C10H10Cl2N2 (C2/c): theory against experiment

Volume
- calculated, r²SCAN+rVV10: 10.06 Å³/atom
- lab: 10.44 Å³/atom (173 K, diffraction)
- lab: 10.36 Å³/atom (90 K, diffraction)